compound, symmetry, case, theory, remark, result, measured
scandium aluminum nitride Sc2AlN3, "I4/mmm, #139", -, PET-OMat-S (machine-learned potential), -, cell volume per atom 10.7 Å3/atom, -
ordered Hf0.2Ti0.8Se2, "P-3m1, #164", -2.4% biaxial strain parallel to (0001), PBE+D3(BJ), -, unit-cell edge length a 3.449 angstrom; cell parameter along the c axis 29.75 angstrom; density ρ 6.283 g/cm³; ⟨d_NN⟩ 2.552 angstrom; shortest Ti–X distance (X in the first shell) 2.534 angstrom; distance from Ti to its farthest first-shell neighbor 2.535 angstrom, -
cubic BaZrO3, Pm-3m, -1.5% biaxial strain in the (001) plane, DFT-PBE, -, cell volume per atom 14.9 Å3/atom, unstrained BaZrO3 (Pm-3m): volume 14.73 Å³/atom (diffraction)
zirconium platinum germanide ZrPtGe2, "Pmn21, #31", applied [010]–[100] shear of +4.5%, WC, -, theoretical E_gap 0.00 eV, -
ordered Sn1.5Si0.5C, "Cm, #8", -, DFT (r2SCAN), -, cell volume per atom 19.5 Å3/atom, -
SnGeSi, "Cm, #8", -, DFT-PBE, -, cell volume per atom 26.3 Å3/atom, -
In2Al2PSbAs2, "C2, #5", -, rSCAN, doubtful: it includes the strain energy of another functional's geometry, formation energy from the elements -0.45 eV/atom, -
ordered Hf0.25Zr0.75Si, "Pm, #6", -, DFT (LDA), -, formation energy from the elements -0.99 eV/atom, -
cubic KBH4, F-43m, -2% uniaxial strain along [110], SevenNet-l3i5 (machine-learned potential), -, cell volume per atom 12.4 Å3/atom, unstrained KBH4 (P42/nmc): volume 12.01 Å³/atom (diffraction)
Nb2Se3Te, P-3m1, P-3m1 order with 5% unlike pairs, PBE+D3(BJ), -, formation energy from the elements -0.75 eV/atom, -
MoS2 (molybdenum disulfide), -, "nanosheet, uniaxially strained in-plane by -1.6%, normal to a shortest lattice vector", non-SCC DFTB+LJ (tight binding), -, lowest zone-centre optic mode frequency (negative when imaginary) 477.6 cm^-1, -
ruthenium nitride Ru2N, "R-3m, #166", applied [0001]–[1-100] shear of +1.8%, DFT-PBE, -, "near-Fermi-level density of states (DOS, window half-width ≈ 0.2 eV) 1.089 states/eV per atom; average electron speed at the Fermi level 4.245 10⁵ m/s; total energy per atom referenced to zero strain 0.453 meV per atom; shear stress τ 0.723 GPa", -
TaNb4P5, C2/m, -, optB88-vdW, -, "near-Fermi-level density of states (DOS, window half-width ≈ 0.2 eV) 0.678 states/eV per atom", -
HfMo2CN2, "P3m1, #156", -, DFT-PBE, -, "near-Fermi-level density of states (DOS, window half-width ≈ 0.2 eV) 0.514 states/eV per atom", -
cadmium aluminum oxide Cd2AlO4, "Fd-3m, #227", -, PET-OMat-S (machine-learned potential), -, polycrystalline shear modulus in the Voigt-Reuss-Hill approximation 31.47 GPa; Hill Young's modulus E_H 87.35 GPa; polycrystalline Poisson's ratio ν (Hill average) 0.388; polycrystalline longitudinal sound velocity 5.430 km/s; transverse acoustic velocity v_T in polycrystalline form 2.325 km/s; elastic Debye temperature θ_D 333.8 K, -
ordered Na0.5Li0.5S, "P63/mmc, #194", +0.75% biaxial strain parallel to (0001), DFT (r2SCAN), -, cell volume per atom 19.6 Å3/atom, -